Ni2P (#225) by DFT-PBEsol -> cell volume per atom 11.6 Å³ per atom [experimental value: Ni2P (P-62m): volume 11.17 Å³/atom (diffraction)]
Ca2MgBiAs (#36) by DFT-r2SCAN -> cell volume per atom 27.8 Å³ per atom
2H-VSe2 by DFT (LDA) (remark: doubtful) -> cell volume per atom 18.5 Å³ per atom
Rb2AgBr3Cl (#38) by r²SCAN+rVV10 -> cell volume per atom 35.0 Å³ per atom
SrAgSi3 (Fmm2) by DFT-HSE06 -> cell volume per atom 19.7 Å³ per atom
HgZnSi2P4 (#82) by DFT (LDA) -> cell volume per atom 19.6 Å³ per atom
TeSe3O8 (#40), -3% uniaxial strain along [010] by PET-OMat-S+D3(BJ) (machine-learned potential) -> cell volume per atom 15.0 Å³ per atom
ZnCdS2 (P4/mmm) by DFT-r2SCAN -> cell volume per atom 18.4 Å³ per atom
Ta4SnC2As (P-6m2) by MACE-MPA-0 (machine-learned potential) -> cell volume per atom 15.0 Å³ per atom
Zr3Te2Se (#155) by DFT-PBEsol -> cell volume per atom 22.1 Å³ per atom
TaPt8 (I4/mmm), +1.6% uniaxial strain along [100] by GFN1-xTB (tight binding) -> cell volume per atom 16.6 Å³ per atom
H5NBr2 (#44), at 2 GPa by r²SCAN+D3(BJ) -> cell volume per atom 14.1 Å³ per atom